pyrite-type PtSb2 (Pa-3) by r²SCAN+rVV10 => bulk modulus 123 GPa
otavite (CdCO<sub>3</sub>) by rev-vdW-DF2, Reuss's bound, as under hydrostatic pressure => bulk modulus 92 GPa; vs measured: bulk modulus 97 GPa (calcite structure, powder, 300 K, high-pressure energy-dispersive XRD)
cubic perovskite TlMnCl3 (Pm-3m) by vdW-DF-cx => bulk modulus 39 GPa
cubic Sc<sub>2</sub>O<sub>3</sub> by revTPSS => bulk modulus 174 GPa; vs measured: bulk modulus 188 GPa (isothermal)
wurtzite InN (P63mc) by PBE0 => bulk modulus 145 GPa; vs measured: bulk modulus 125.5 GPa (wurtzite, X-ray diffraction)
trippkeite CuAs<sub>2</sub>O<sub>4</sub> by rev-vdW-DF2, Reuss's bound, as under hydrostatic pressure => bulk modulus 28 GPa
chalcopyrite CuInTe<sub>2</sub> by vdW-DF3-opt2 => bulk modulus 46 GPa; vs measured: bulk modulus 45 GPa (at room temperature)
EuO (#225) by revPBE => bulk modulus 88 GPa; vs measured: bulk modulus 110 GPa
Ca<sub>4</sub>Al<sub>6</sub>WO<sub>16</sub> (#217) by r2SCAN meta-GGA => bulk modulus 89 GPa; vs measured: Ca4Al6WO16 (sodalite type): bulk modulus 59 GPa
rock-salt KCl by HSE06 hybrid DFT => bulk modulus 17 GPa; vs measured: bulk modulus 17.4 GPa (ultrasonic)
L12 ScAl3 (Pm-3m) by r²SCAN0 => bulk modulus 98 GPa; vs measured: bulk modulus 91.5 GPa (L12 ordered cubic, 298 K)
villiaumite (NaF) by BEEF-vdW => bulk modulus 44 GPa; vs measured: bulk modulus 48.5 GPa
fluorite CdF<sub>2</sub> by revPBE => bulk modulus 82 GPa; vs measured: bulk modulus 100.56 GPa (fluorite, 295 K, isothermal, ultrasonic pulse)
c-In<sub>2</sub>O<sub>3</sub> by DFT (PBEsol) => bulk modulus 159 GPa; vs measured: bulk modulus 184 GPa (powder, synchrotron XRD in diamond anvil cell at room temperature)
ZrSiO4 (I41/amd) by revPBE => bulk modulus 193 GPa; vs measured: bulk modulus 224.5 GPa (single crystal, isothermal)
Ba2YCu4O8 (Cmmm) by r²SCAN+D4, Reuss's bound, as under hydrostatic pressure => bulk modulus 115 GPa; vs measured: bulk modulus 106 GPa (Birch equation fit to low-pressure data, with B'=39, neutron diffraction under pressure)
BaMgF<sub>4</sub> (#36) by DFT-LDA => bulk modulus 66 GPa; vs measured: bulk modulus 60.65 GPa (orthorhombic, 293 K, adiabatic, Hill average of measured single-crystal constants, ultrasonic pulse)
thenardite-type Cd<sub>2</sub>SiO<sub>4</sub> by revTPSS, Reuss's bound, as under hydrostatic pressure => bulk modulus 114 GPa; vs measured: bulk modulus 119.5 GPa (by diffraction, on a single crystal)
kagome-staircase Ni<sub>3</sub>V<sub>2</sub>O<sub>8</sub> by PBE0 => bulk modulus 142 GPa; vs measured: bulk modulus 139 GPa (orthorhombic kagome staircase, 298 K, third-order Birch-Murnaghan fit, synchrotron X-ray diffraction)
rock-salt NaBr (#225) by B3LYP => bulk modulus 19 GPa; vs measured: bulk modulus 19 GPa (cubic, polycrystal, 293 K)
K2Cd(CN)4 (Fd-3m) by DFT (PBEsol) => bulk modulus 16 GPa
Ti<sub>2</sub>GeC MAX phase by rVV10 => bulk modulus 150 GPa; vs measured: bulk modulus 211 GPa (298 K, compression)
altaite (PbTe) by optB88-vdW => bulk modulus 41 GPa; vs measured: bulk modulus 41.1 GPa (NaCl type, single crystal, 298 K, ultrasonic)
NdPO<sub>4</sub> (#14) by MS2 => bulk modulus 124 GPa; vs measured: bulk modulus 127 GPa (polycrystal)
LiGdF<sub>4</sub> (#88) by revPBE => bulk modulus 67 GPa; vs measured: bulk modulus 76 GPa (Birch-Murnaghan fit)
inverse spinel MgIn<sub>2</sub>S<sub>4</sub> (#74) by PET-MAD, Reuss's bound at 300 K, on a structure that the potential relaxed and DFT didn't => bulk modulus 70 GPa
Be4B (P4/nmm) by rev-vdW-DF2 => bulk modulus 139 GPa; vs measured: bulk modulus 123 GPa (298 K, adiabatic)
CuSe<sub>3</sub>Br (#53) by MS2 => bulk modulus 19 GPa
Ti<sub>2</sub>InC MAX phase by r²SCAN+D3 => bulk modulus 145 GPa; vs measured: bulk modulus 148 GPa (211 MAX phase, hexagonal, powder, 300 K, high-pressure synchrotron XRD in DAC)
hexagonal TiB<sub>2</sub>, on the r2SCAN structure by RPA => bulk modulus 252 GPa; vs measured: bulk modulus 260 GPa (powder, high-pressure X-ray diffraction)
apatite Ca<sub>5</sub>(PO<sub>4</sub>)<sub>3</sub>F by RPBE => bulk modulus 68 GPa; vs measured: bulk modulus 94 GPa (apatite, powder, natural mineral, isotropic compact, extrapolated from high pressure to full density, ultrasonic wave propagation)
Lu (#194) by BEEF-vdW => bulk modulus 47 GPa; vs measured: bulk modulus 47.6 GPa (hcp, 300 K)